Simulation summary

Within PBE, rhombohedral GaAlO3 in R3c is found to have an E_f of -2.41 eV/atom.
Within PBEsol, VNbC2 in P-6m2 is found to have an average DOS within approximately ±0.4 eV of the Fermi level of 0.793 states/eV per atom, a degree of spin polarisation around EF of 1.40 % and a largest atomic spin magnetic moment of 0.302 μB.
Within r2SCAN, the (010) facet of MnP-type NiGe (slab thickness = 7.0 Å) is found to have an average DOS within approximately ±0.4 eV of the Fermi level of 0.519 states/eV per atom.
Within PBE, the (100) surface of KMgAs in P4/nmm (6.9 Å film) is found to have an E_vac − E_CBM of 3.04 eV.
The (110) facet of thortveitite-type In2Ge2O7 in C2/m (slab thickness = 5.2 Å) was studied in HSE06@PBE, where its E_vac − E_CBM equals 5.43 eV.
CsRbSr2Cl6 in Amm2 was studied in PBE (remark: doubtful), where its mean atomic volume equals 34.5 Å³/atom.
trigonal Hf3W3C5N in P31m was studied in PBE (remark: doubtful: it includes the strain energy of another functional's geometry), where its ΔE_mix vs. P-6m2 HfWN2 and P-6m2 HfWC2 equals -35.66 meV per atom.
Within PET-MAD-S 1.6 (machine-learned potential), hexagonal LaPtGa in P-62m is found to have a C44 of 40.28 GPa, a max. Γ phonon freq. (computed cell) of 159.0 cm⁻¹, a Poisson's ratio (Voigt–Reuss–Hill average) of 0.351, a longitudinal acoustic velocity (polycrystalline average) of 3.417 km/s, a vt (polycrystal) of 1.635 km/s and a Debye temperature from elastic constants of 195.4 K.
The (111) surface of L12 MgAg3 in Pm-3m (7.1 Å film) was studied in LDA, where its electron work function equals 4.55 eV.
As substituting for S (site 2 of 3) in Cd8S7Se in Cmmm (1 in 14) was studied in LDA (remark: doubtful), where its M_tot per cell equals 0.278 μB and its largest atomic spin magnetic moment equals 0.087 μB.
Within RPBE, monoclinic Ti2Mo3 in C2/m (remark: doubtful: it includes the strain energy of another functional's geometry) is found to have an E_f of -0.04 eV/atom.
Within LDA, a Sn atom occupying an Al lattice site (next to 1 Ga and 3 Se) in a sheet of Al2InGaTeSe3 (1-in-8 replacement) (remark: doubtful) is found to have a substitution energy E_sub of 1.66 eV.
Within r2SCAN, S substituting for Cl in a sheet of YCl (12.5% S) (remark: doubtful) is found to have an electron work function of 4.05 eV.
A neutral Rh vacancy in tetragonal RhAl2 in P4/mmm (24-site supercell, μ_Al at the Al-rich limit) was studied in r2SCAN, where its ΔEf equals 0.84 eV.
Sc2AlInN4 in Pmmm was studied in B3LYP, where its calculated band gap equals 2.42 eV.
Within revTPSS, hexagonal Pd3Ru in P63/mmc is found to have an average DOS within approximately ±0.4 eV of the Fermi level of 1.316 states/eV per atom, a degree of spin polarisation around EF of 0.32 % and a largest atomic spin magnetic moment of 1.317 μB.
tetragonal InSe in I4/mcm was studied in PBEsol, where its lattice parameter a equals 7.926 Å, its lattice parameter c equals 6.730 Å, its D_calc equals 6.089 g/cm3, its mean distance to the closest neighbouring atom equals 2.805 Å and its average distance from In to its 4 nearest neighbors equals 2.991 Å. In experiments on InSe (phase not stated), the density is 5.55 g/cm³.
A neutral Pt antisite on the Sn site (site 2 of 2) in trigonal Sn3PtSe8 in P-3m1 (simulation box of 36 atoms) was studied in LDA, where its calculated highest occupied to lowest unoccupied eigenvalue gap equals 0.000 eV.
B substituting for Si in SnSiGe2 in R3m (1 in 7) was studied in mBJ, where its calculated highest occupied to lowest unoccupied eigenvalue gap equals 0.000 eV.
Within PET-MAD-S 1.6+D3(BJ) (machine-learned potential), rhombohedral BiSbSeTe2 in R3m is found to have an E_f of -0.26 eV/atom.
Within PBE, Hg substituting for Al in Ni4AlAs3 in P-6m2 (1 in 4) (remark: doubtful: it includes the strain energy of another functional's geometry) is found to have a substitution energy E_sub of 1.77 eV.
The (100) facet of monoclinic ZnSnO3 in C2/m (slab thickness = 6.3 Å) was studied in HSE06@PBE, where its calculated minimum direct band gap equals 2.221 eV. Experimentally, bulk ZnSnO3 (R-3) has an optical gap of 3.7 eV (at an unstated temperature, by optical absorption).
Within LDA, monoclinic Bi4S5Te in C2/m is found to have a conduction-band effective mass of 0.17 m_e.
The (010) facet of orthorhombic Fe3Ni in Cmmm (slab thickness = 5.8 Å) was studied in optB86b-vdW, where its electron work function equals 5.01 eV.
Within optB86b-vdW, the (100) facet of rutile (TiO2) (slab thickness = 6.9 Å) is found to have an E_vac − E_CBM of 5.83 eV. When TiO2 (rutile, P42/mnm) is measured, the electron affinity is 3.9 eV (approximate).
Within HSE06, a sheet of WSSe (remark: doubtful) is found to have an ionization potential of 5.48 eV.
The (11-20) facet of rhombohedral Al5P3As2 in R3m (slab thickness = 7.9 Å) was studied in HSE06, where its calculated minimum direct band gap equals 2.221 eV.
Within PW91, HfTiSi2 in Pmn21 is found to have an average DOS within approximately ±0.2 eV of the Fermi level of 0.269 states/eV per atom.
Within PBEsol, orthorhombic Sn2SiGeO8 in Imm2 is found to have a mean atomic volume of 10.4 Å³/atom.
Within HSE06@PBE, tungstenite (WS2) in P63/mmc is found to have a calculated band gap of 1.47 eV. In the lab, it shows a band gap of 1.35 eV (2H, bulk).
Within r2SCAN, orthorhombic SnGeSeTe in Pmc21 is found to have a conduction-band effective mass of 0.18 m_e.
tetragonal Cs2FCl in P4/mbm was studied in PBEsol, where its max. Γ phonon freq. (computed cell) equals 214.4 cm⁻¹.